DFT results

[PBEsol] Li2TlGaSe4 [I-4, no. 82]: electron effective mass = 0.21 electron masses
[HSE06] Ba2SrAu [Amm2]: formation energy = -0.33 eV per atom
[HSE06] W2B [I4/mcm], +3% uniaxial strain along [100]: calculated band gap = 0.00 eV; vs experiment: unstrained W2B (I4/mcm): band gap 0 eV (a metal, no gap)
[r2SCAN] Mg3CdSSeTe2 [Cm, no. 8] (remark: doubtful): hole mass (harmonic mean over directions) = 0.534 m_e
[r2SCAN] 3C-SiC [F-43m], +3% biaxial strain in the (111) plane (remark: without LO-TO splitting): highest zone-center phonon = 785 cm⁻¹; vs experiment: unstrained SiC (3C (zinc blende), F-43m): highest zone-centre phonon 797.5 cm⁻¹ (292 K, FTIR reflectance)
[HSE06+D3(BJ)] GaSe [P63/mmc, no. 194], on the lattice of GaS: lowest optical phonon at the zone centre (negative if imaginary) = 35.34 cm⁻¹
[PBEsol] AlB2-type BaGa2: volume = 27.7 Å³ per atom
[SevenNet-l3i5 (machine-learned potential)] MgPbSn4Se6 [P2/m] (remark: without LO-TO splitting): highest zone-center phonon = 187 cm⁻¹